Simulation summary

Calculations on HfNF [P213] with r²SCAN yield a volume of 12 Å³/atom. With r²SCAN, we obtain for Si<sub>2</sub>(CN<sub>2</sub>)N<sub>2</sub> [Aea2, No. 41] a volume of 13 Å³/atom. With r2SCAN+rVV10, we obtain for NiCuH [P4/mmm, No. 123] a volume of 8 Å³/atom. Calculations on KNi2Cu2Sn2 [R-3m] with r²SCAN yield a volume of 20 Å³/atom. With r2SCAN+rVV10, we obtain for Pt<sub>4</sub>H [Pm-3m, No. 221] a volume of 13 Å³/atom. Experimentally, CaWO4 (I41/a) has a volume of 13.02 Å³/atom (298 K, diffraction). With rev-vdW-DF2, we obtain for scheelite-type CaWO<sub>4</sub> a volume of 13 Å³/atom. Calculations on Ra<sub>2</sub>Sc<sub>2</sub>O<sub>5</sub> [Pbam, No. 55] with r²SCAN yield a volume of 16 Å³/atom. Experimentally, NaGdS2 (R-3m) has a volume of 23.27 Å³/atom (diffraction). With r²SCAN, we obtain for NaGdS<sub>2</sub> [C2/m, No. 12] a volume of 23 Å³/atom. Calculations on ScGa3P4 [I-42m] with r2SCAN+rVV10 yield a volume of 22 Å³/atom. Calculations on Y4N2Te3 [C2/m] with r²SCAN yield a volume of 26 Å³/atom. With r²SCAN, we obtain for CaCuAl<sub>2</sub> [R-3m, No. 166] a volume of 18 Å³/atom. With r²SCAN, we obtain for Mo5P4S [Amm2] a volume of 14 Å³/atom. Calculations on TcCoAl<sub>4</sub> [P6<sub>2</sub>22, No. 180] with r²SCAN yield a volume of 13 Å³/atom. Calculations on CaBeF4 [P6222] with r²SCAN yield a volume of 14 Å³/atom. With r²SCAN, we obtain for VNi<sub>6</sub>Al [Fm-3m, No. 225] a volume of 11 Å³/atom. With r²SCAN, we obtain for Y<sub>2</sub>ScO<sub>3</sub>Cl<sub>3</sub> [C2/m, No. 12] a volume of 19 Å³/atom.